DFT results

1. HfS2 (hafnium disulphide), sheet, uniaxially strained by +2% along a shortest lattice vector: PBEsol conduction band minimum below the vacuum level 5.15 eV
2. MoAl [Cmmm, orthorhombic]: revPBE density of states within about 0.2 eV of the Fermi energy 0.576 states/eV per atom, mean Fermi velocity ⟨v_F⟩ 6.154 10⁵ m/s
3. Pd3Ga2AlI2 [I-4m2, tetragonal]: PBE (remark: doubtful: it includes the strain energy of another functional's geometry) formation enthalpy -0.42 eV/atom
4. Mg4GeSiO8 [P3m1]: revPBE formation enthalpy -2.45 eV/atom
5. Co2PtNi2 [R-3m]: PBE density of states within about 0.2 eV of the Fermi energy 1.197 states/eV per atom, spin polarization around the Fermi energy -73.18 %, highest spin magnetic moment among all atomic sites 1.829 μB
6. Li6CdCl8 [Fm-3m, cubic]: MACE-MPA-0 (machine-learned potential) frequency of the lowest Γ-point optical mode (negative values denote imaginary frequencies) 72.03 cm^-1
7. β-titanium: AM05 atomic volume 16.5 Å³/atom; vs lab value: volume = 17.68 Å³/atom (298 K, diffraction)
8. BAs (boron arsenide) [P63/mmc, hexagonal], under biaxial strain of +1% in the (0001) plane: r2SCAN+rVV10 atomic volume 18.8 Å³/atom; vs lab value: unstrained BAs (F-43m): volume = 13.63 Å³/atom (diffraction)
9. AlB2N3 [Cmc21, orthorhombic], at 16 GPa: GW (G₀W₀@PBEsol) theoretical min. direct gap 6.307 eV
10. RhCo [P-6m2, hexagonal], under biaxial strain of +1.5% in the (11-20) plane: rVV10 Fermi-level density of states 1.107 states/eV per atom, mean Fermi velocity ⟨v_F⟩ 3.576 10⁵ m/s, spin polarization around the Fermi energy -33.11 %, highest spin magnetic moment among all atomic sites 1.947 μB, energy difference ΔE with respect to the unstrained lattice 7.033 meV/atom, half-trace of the in-plane stress tensor (compression negative) 5.887 GPa
11. Pb2HfZrO6 [R3m, rhombohedral], under biaxial strain of +1.2% in the (11-20) plane: vdW-DF-cx (remark: doubtful) direction-averaged hole mass m_h (harmonic mean) 1.019 m_e
12. Ba3Y2O6 [I4/mmm, tetragonal]: PBEsol (remark: doubtful) c-axis length 21.23 Å
13. CsCl-type MgAg: PBEsol elastic stiffness constant C44 56.28 GPa; vs lab value: C44 = 47.5 GPa (at 300 K, by ultrasonic pulse-echo, on a single crystal)
14. SiO2 (silicon dioxide) [Ima2, orthorhombic]: Tersoff (force field) atomic volume 18.8 Å³/atom; vs lab value: SiO2 (P3121): volume = 12.58 Å³/atom (diffraction)
15. TaW4 [R-3m, rhombohedral]: PBEsol formation enthalpy -0.07 eV/atom
16. alpha-Sr3P2O8 [R-3m, rhombohedral], uniaxially strained by -1% along [11-20]: PBEsol atomic volume 12.6 Å³/atom; vs lab value: unstrained Sr3P2O8 (R-3m): volume = 12.76 Å³/atom (diffraction)